compound & space group & system & theory & result & measured \\
\hline
lithium indium oxide & R-3m & uniaxial [0001] strain of -1.5% & HSE06@PBE & calculated energy gap 3.87 eV & unstrained LiInO2 (tetragonal, I41/amd): band gap = 4.0 eV (powder, UV-vis diffuse reflectance) \\
ordered ZrTa0.5Nb0.5N2 & P-6m2 & - & PBE & C33 557.3 GPa; C44 128.7 GPa & - \\